Crystal & Symmetry & System & expt. & Method & Result \\
\hline
CrO$_2$ & Pbcn & - & CrO2 (P42/mnm): bulk modulus 235 GPa (powder, high-pressure X-ray diffraction) & r²SCAN+U & bulk elastic modulus 229 GPa \\
Sb$_2$As$_2$Te$_5$S & R3m & - & - & HSE & calculated smallest valence-to-conduction band separation at the same k-point 0.50 eV \\
TlSn2SbTe2 & P-3m1 & - & - & r²SCAN & formation energy -0.17 eV/atom \\
SrSbO2I & Cmcm & - & - & r²SCAN+rVV10 & modulus of rigidity (G) 27 GPa; Young's modulus (Y) 69 GPa \\
Ni$_2$Te & P6$_3$/mmc & - & - & r²SCAN & magnetization M 0.00 μ_B/atom \\
PbTi$_2$O$_6$ & C2/m & - & - & r²SCAN+rVV10 & magnetization M 0.00 μ_B/atom \\
KBi2 & Fd-3m & - & - & r²SCAN & density 7.03 g/cm3; decomposition energy (negative if stable) -28 meV per atom; cohesive energy per atom 2.16 eV/atom; D(E$_F$) 0.39 per eV per atom \\
LiGa$_2$Al(110) & P4/mmm & - & - & r²SCAN & electron work function 4.01 eV \\
SiC & R$\bar{3}$m & temperature: 300 & SiC (4H, P63mc): thermal conductivity 345 W/(m K) (single crystal, along c, 300 K, semi-insulating) & r²SCAN & κ$_L$ along c at 300 K (r2SCAN-BTE) 48.24 W/m-K \\
Pd5P8S2 & P21/c & - & - & rev-vdW-DF2 & V/N 17.4 Å^3/atom \\
Pt$_3$Zn$_2$Ga(001) & P4/mmm & - & - & r²SCAN+rVV10 & electron work function 4.45 eV \\
Zn$_6$Ge$_5$SiAs$_{12}$ & I$\bar{4}$ & - & - & r²SCAN & density 5.21 g/cm3; decomposition energy (negative if stable) 10 meV per atom; cohesive energy per atom 3.03 eV/atom \\
CaNb$_2$O$_6$ & P$\bar{3}$ & gap: HSE06, wavelength: 589, thickness: 500 & CaNb2O6 (fersmite, Pbcn): refractive index 2.19 (at 589 nm, greatest principal value, natural mineral, about 6 wt% rare-earth oxides and 2 wt% TiO2) & an independent-particle absorption spectrum (r²SCAN, shifted to HSE06's gap) & calculated absorption onset offset E$_{onset}$ − E$_g$ 0.02 eV; real part of the complex refractive index at 589 nm 2.10; birefringence at 589 nm 0.246 \\
Be$_2$AlPSe$_2$ & Cmc2$_1$ & - & - & HSE & V/N 18.2 Å^3/atom \\
Ba3GaN3 & Pnma & - & - & HSEsol & magnetization M 0.00 μ_B/atom \\
LiMoO2 & R-3m & - & - & r²SCAN+U & formation energy -2.06 eV/atom \\